First-principles data

PBEsol run on Cd1 Ge1 O6 Sn1 Zn1 in #146 (remark: without LO-TO splitting) finished: highest zone-center phonon frequency = 634 cm⁻¹
SevenNet-l3i5 (machine-learned potential) run on MoSe2 (molybdenum diselenide), ultrathin sheet (remark: without LO-TO splitting) finished: highest zone-center phonon frequency = 338 cm⁻¹
CHGNet 0.3.0 (machine-learned potential) run on Nb1 O8 V3 in #65 (remark: without LO-TO splitting) finished: highest zone-center phonon frequency = 721 cm⁻¹
PET-OMat-S (machine-learned potential) run on N2 Ta1 Ti1 in #164 (remark: without LO-TO splitting) finished: highest zone-center phonon frequency = 517 cm⁻¹
r²SCAN run on Al1 Ga1 N2 in #123, +1% uniaxial strain along [110], other dimensions held (remark: without LO-TO splitting) finished: highest zone-center phonon frequency = 670 cm⁻¹
SevenNet-0+D3(BJ) (machine-learned potential) run on CdI2-type hafnium diselenide, +0.75% biaxial strain in the (0001) plane (remark: without LO-TO splitting) finished: highest zone-center phonon frequency = 201 cm⁻¹
PBE+D3(BJ) run on Mo4 S1 Se4 Te3 in #156 (remark: without LO-TO splitting) finished: highest zone-center phonon frequency = 406 cm⁻¹
PBEsol run on monoclinic sodium hydroxide, +2.25% biaxial strain in the (010) plane (remark: without LO-TO splitting) finished: highest zone-center phonon frequency = 3674 cm⁻¹
PBEsol run on hexagonal-diamond germanium in #194, -0.75% biaxial strain in the (0001) plane (remark: without LO-TO splitting) finished: highest zone-center phonon frequency = 295 cm⁻¹ [lab value: unstrained Ge (4-layer polytype, P63/mmc): highest zone-centre phonon 299 cm⁻¹ (powder, Raman)]
rVV10 run on Ge1 Sb2 Se2 Te2, ultrathin sheet, -1.5% uniaxial strain along a shortest lattice vector (remark: without LO-TO splitting) finished: highest zone-center phonon frequency = 189 cm⁻¹
PBEsol run on As3 In4 Sb1 in #215 (remark: doubtful; without LO-TO splitting) finished: highest zone-center phonon frequency = 201 cm⁻¹
EAM (force field) run on Al2 Co3 Pt3 in #69 (remark: doubtful: it relaxed to a cell whose proportions differ from the given one's by over 8%; without LO-TO splitting) finished: highest zone-center phonon frequency = 319 cm⁻¹